DFT results

When cubic K2Sn2O3 is calculated with hybrid DFT (HSE06), the calculated least direct gap is 1.79 eV and the calculated band gap with spin-orbit coupling is 1.65 eV. We ran DFT (r2SCAN) on the (102) surface plane of tetragonal HfGe2N4 (P4122, #91) (remark: may be polar) and found that its surface energy is 1.5 J/m². When ScCu14Al (Amm2) is calculated with DFT (r2SCAN), the density is 8.18 g/cm³, the energy above competing phases is 31 meV/atom, the cohesive energy is 3.97 eV/atom and the states at Fermi level is 0.30 per eV per atom. We ran DFT (r2SCAN) on hexagonal CoNi3 (P63/mmc, #194) and found that its calculated band gap is 0.0 eV. We ran r²SCAN+rVV10 on NaTaN2 (Pmmn) and found that its volume is 12 Å³ per atom. We ran r²SCAN+rVV10 on the (211) surface plane of cubic Ac4Si3 (I-43d, #220) and found that its surface energy is 1.0 J/m². We ran r²SCAN+rVV10 on CsScTe3 (Cmcm) and found that its bulk modulus is 16 GPa. We ran r²SCAN+rVV10 on triclinic GdBi31O16Se32 (P1, #1) and found that its formation energy is -0.8 eV per atom. When PbWO4 (P21/c) is measured, the volume is 14.89 Å³/atom (diffraction). When raspite-type PbWO4 is calculated with DFT (r2SCAN), the volume is 15 Å³ per atom. When the (001) surface plane of tetragonal TlCu3O4 (P4/mmm, #123) is calculated with r²SCAN+U+rVV10, the surface energy is 0.3 J/m². We ran DFT (r2SCAN) on the (100) surface plane of tetragonal NiGaSn (P4/nmm, #129) (treated as non-magnetic) and found that its surface energy is 0.8 J/m². When monoclinic SrNb2O6 is calculated with DFT (r2SCAN), the formation energy is -3.1 eV per atom.